Calculated properties

formula & space group & case & method & result & measured \\
\hline
In8PoS7Se4 & P1 & middle pair & PBEsol & E$_{int}$ of the pair (< 0 for attraction) 0.013 eV & - \\
tetragonal CuSrSeF & P4/nmm, tetragonal & - & HSE06 & calculated largest eigenvalue gap in the neighborhood of the Fermi level 2.426 eV; calculated gap between the highest occupied and lowest unoccupied levels 2.426 eV & CuSrSeF (P4/nmm): optical gap = 2.8 eV (at an unstated temperature, by optical transmission, on a film) \\